When undoped ScCuO2 (3-layer polytype, R-3m) is measured, the optical gap is 3.88 eV (powder, UV-vis absorption spectra).
Q: What does hybrid DFT (HSE06) give for As substituting for O in delafossite ScCuO2 (R-3m) (3.85% As)?
A: The calculated widest gap near the Fermi level is 1.637 eV, the calculated gap between filled and empty levels is 0.888 eV, the net spin moment of the cell is 1 μB and the largest spin moment on one atom is 0.281 μB.